First-principles data

Au5Rb (P6/mmm, hexagonal), at the lattice parameters of BaAu5 by revPBE => density of states within about 0.2 eV of the Fermi energy 0.202 states/eV per atom
Sn2Hf2S7Se (Cm, monoclinic), under biaxial strain of -2% in the (001) plane by DFT (PBEsol) => d_max from Se to its first coordination shell 2.697 Å, ε⊥ (normal to the (001) plane) 0.855 %
AuPd6Fe (P4/mmm, tetragonal) by PW91 => density of states within about 0.2 eV of the Fermi energy 0.993 states/eV per atom, spin polarisation of the electronic states near the Fermi level -29.74 %, maximum spin magnetic moment on a single atom 3.354 Bohr magnetons
L12 InLa3, under biaxial strain of +2% in the (110) plane by RPBE => volume 34.9 Å^3/atom; vs expt.: unstrained InLa3 (Pm-3m): volume 32.88 Å³/atom (diffraction)
MoW2O9 (Cmmm, orthorhombic), under biaxial strain of +2.25% in the (001) plane by DFT (PBE) => d_max from Mo to its first coordination shell 1.949 Å, ε⊥ (normal to the (001) plane) -0.261 %
VCrO4 (Cmmm, orthorhombic), Cmmm starting structure by rSCAN (remark: doubtful: it includes the strain energy of another functional's geometry) => ΔEf -2.44 eV per atom
ZnSe2O5 (Pbcn, orthorhombic) by r2SCAN meta-GGA => ΔEf -1.02 eV per atom; vs expt.: formation enthalpy -888.3 kJ/mol (298 K, approximate, derived from dissolution enthalpy, acid solution calorimetry)
PbSiGeC (R3m, rhombohedral) by PET-OMAD-S (machine-learned potential) => stiffness matrix element C44 28.55 GPa, VRH Poisson's ratio 0.284, longitudinal sound velocity vl (polycrystalline) 4.410 km/s, transverse elastic wave velocity in the polycrystal 2.424 km/s, Debye temperature from elastic constants 297.9 K
NiRhAsBi (P3m1, trigonal) by PET-OMat-S (machine-learned potential) => incompressibility 114 GPa
ZrSiC2 (R3m, rhombohedral), under biaxial strain of +1.2% in the (0001) plane by PET-MAD-S 1.6 (machine-learned potential) => volume 13.6 Å^3/atom
ScTeCl, 2D form, uniaxially strained by -1% along a shortest lattice vector by DFT-LDA => orientationally averaged effective hole mass (harmonic average) 1.514 m_e
Ga5InTe5Se, 2D form by HSE06@PBE => calculated bandgap energy 1.86 eV